We ran B3LYP on ordered Zr₀.₅Ti₀.₅O₂ (P4/nbm) and found that its computed band gap Eg is 4.76 eV. When Zr0.5Ti0.5O2 (alloy, Pbcn) is measured, the band gap is 3.65 eV (diffuse reflectance at room temperature).
When RbAg₂SbTe₄ (I-42m) is calculated with PBEsol (remark: doubtful), the N(E) within ~0.2 eV of EF is 0.083 states/eV per atom.
When Eu₅Sn₂P₆ (Pbam) is calculated with PBE+U, the unit-cell edge length a is 12.14 Å, the lattice constant b is 13.73 Å and the cell parameter along the c axis is 4.135 Å.
We ran r²SCAN on an atomically thin sheet of BiSbSeTe₂ (uniaxial strain εyy = +1.5%, y in-plane and ⊥ shortest lattice vector) and found that its unit-cell edge length a is 4.247 Å, its lattice constant b is 7.510 Å, its mean nearest-neighbour distance is 3.009 Å, its vertical distance between the top and bottom atoms is 7.139 Å, its shortest Sb–neighbor distance in the first coordination shell is 2.969 Å and its first-shell Sb bond distance (max.) is 3.097 Å.